Computed values

Compound; Symmetry; System; expt.; Method; Remark; Calculated energy band gap [eV]
monoclinic KHClI; Pm; -; -; PBEsol; -; 4.05
L21 ScCu2In; -; -1% (001) biaxial strain; -; HSE06; -; 0.00
HfZrPtS6; P3m1; +1.5% biaxial strain in the (0001) plane; -; M08-SO; -; 3.57
tetragonal Li3NbO4; I4/mmm; at 6 GPa; -; LDA; -; 1.08
orthorhombic CdMg3Te4; Pmm2; -; CdMg3Te4 (alloy, F-43m): band gap = 2.8 eV (film); HSE12; -; 3.01
NbTiMo2; F-43m; on the lattice of NbWMo2; -; HSE06; -; 0.00
tetragonal Sr3PtO4; I4/mmm; -; -; PBEsol; doubtful: two programs disagree under PBEsol; 1.88
cubic CuZn3Te4; P-43m; -; -; HISS; -; 0.00
stannite-type Cu2HgGeS4; -; +2.25% shear, axes [001] and [110]; unstrained Cu2HgGeS4 (high-temperature orthorhombic, Pmn21): band gap = 1.6 eV; HSE12s+SOC; -; 1.44
trigonal LiTlZrF6; P312; -1.5% (0001) biaxial strain; -; PBEsol; -; 5.40
SrCaRuH6; F-43m; -; -; QSGW; -; 4.71
hexagonal Ti4InSiC2; P-6m2; -; -; HISS; -; 0.00